Simulation summary

Ge1 O3 Ti1, freestanding sheet; DFT (LDA); calculated lowest direct bandgap: 1.940 eV
monoclinic LiVO<sub>3</sub> (#15), ε_[001] = -1.5%, uniaxial; PET-MAD-S 1.6 (machine-learned potential); strain energy per atom: 0.671 meV/atom; uniaxial normal stress (compression negative): -1.206 GPa
Cr1 Lu2 O6 V1 (#123); DFT-PBE; ΔH<sub>f</sub>: -2.50 eV atom⁻¹
Sc4InN5 (R-3m), +1.6% biaxial strain in the (0001) plane; DFT-PBE; mean atomic volume: 12.1 Å³/atom
Li2 Nb1 O6 Sb1 (#146); DFT-PBE; mean atomic volume: 10.7 Å³/atom
AgCrSe2 (R-3m), on the lattice of NaCrSe2; DFT-r2SCAN (remark: doubtful: the gap is so narrow that the bands may be crossed or inverted); calculated band gap E<sub>g</sub>: 0.11 eV [experiment: unstrained AgCrSe2 (ordered layered phase, R3m): band gap 0.5 eV (single crystal, optical conductivity from reflectivity)]
Hf2 O6 Sn1 Sr1 (#123); DFT-PBEsol; unit cell dimension a: 4.113 angstrom; lattice parameter c: 8.230 angstrom; density: 7.865 g cm⁻³; mean nearest-neighbour distance: 2.224 angstrom; shortest Hf–neighbor distance in the first coordination shell: 2.057 angstrom; longest Hf–neighbour distance in the first coordination sphere: 2.058 angstrom
Pb3ZrTi2O9 (P4mm), +1.5% biaxial strain in the (001) plane; DFT (LDA); harmonic mean of the directional hole effective masses: 0.538 m_0
Ag3Zn3SnGe (Pm); DFT-PBE; DOS near E<sub>F</sub> (about ±0.2 eV): 0.283 states/eV per atom
Ge2 Si5 Sn1 (#156), ε<sub>biax</sub> = -1.6% in the (0001) plane; PBEsol+SOC; DOS near E<sub>F</sub> (about ±0.2 eV): 0.131 states/eV per atom
tetragonal Ruddlesden-Popper Sr<sub>3</sub>Hf<sub>2</sub>O<sub>7</sub> (#139), ε<sub>biax</sub> = -1.6% in the (001) plane; DFT-PBE; harmonic mean of the directional hole effective masses: 1.439 m_0; strain energy per atom: 7.516 meV/atom; direction-averaged in-plane stress σ<sub>ip</sub> (positive for tension): -5.176 GPa
Ga1 Hg1 In1 Se4 (#39); DFT-PBEsol (remark: doubtful: the gap is so narrow that the bands may be inverted); harmonic mean of the directional hole effective masses: 0.570 m_0
C2 Si1 Zr1 (#8); HSE06@PBE; calculated lowest direct bandgap: 0.937 eV
Ge2 S5 Sb1 Sc1, freestanding sheet, ε<sub>biax</sub> = -2% in plane; DFT-PBE (remark: doubtful); E<sub>vac</sub> − E<sub>VBM</sub>: 6.26 eV
Bi2 Pd2 Sr1 Zr1 (#160); DFT-PBEsol (remark: doubtful: the gap is so narrow that the bands may be crossed or inverted); calculated lowest direct bandgap: 0.111 eV
Ba1 N2 (#15), ε_[100] = -1.2%, uniaxial; DFT-PBEsol; DOS near E<sub>F</sub> (about ±0.2 eV): 0.472 states/eV per atom; strain energy per atom: 0.405 meV/atom; uniaxial normal stress (compression negative): -0.583 GPa
Fe1 Se1 (#194); SCAN; DOS near E<sub>F</sub> (about ±0.2 eV): 0.814 states/eV per atom; Fermi-surface average of v<sub>F</sub>: 3.735 10⁵ m/s; near-E<sub>F</sub> spin polarization: -39.51 %; maximum atom-resolved spin moment: 2.545 Bohr magnetons
CdHg4S5 (R3m), -1.6% biaxial strain in the (0001) plane; SevenNet-l3i5 (machine-learned potential); strain energy per atom: 3.428 meV/atom; direction-averaged in-plane stress σ<sub>ip</sub> (positive for tension): -1.284 GPa
S1 Se1 W1, freestanding sheet, uniaxial strain ε<sub>yy</sub> = +3%, y in-plane and ⊥ shortest lattice vector; revPBE; E<sub>vac</sub> − E<sub>VBM</sub>: 5.33 eV
AgCuCl2 (P3m1); DFT-PBEsol (remark: without LO-TO splitting); maximum zone-center phonon frequency (no LO-TO splitting): 268 cm-1
Hf1 Ru1 Si1 (#216); MACE-MPA-0 (machine-learned potential); mean atomic volume: 18.3 Å³/atom
Zn1 Zr2 (#139); DFT-PBE (remark: doubtful: it includes the strain energy of another functional's geometry); ΔH<sub>f</sub>: -0.20 eV atom⁻¹
Co1 F2 (#136), with the lattice vectors of MnF<sub>2</sub>; DFT-PBEsol; mean nearest-neighbour distance: 2.105 angstrom; mean Co-site bond distance (CN = 6): 2.106 angstrom
Ge1 O6 Si2 (#5), ε_[001] = -0.8%, uniaxial; DFT-PBE; m<sub>e</sub>*: 0.54 m_0